- gray tin (elemental tin): DFT-LDA atomic volume 33.0 A^3/atom; vs lab value: volume 34.19 Å³/atom (diffraction)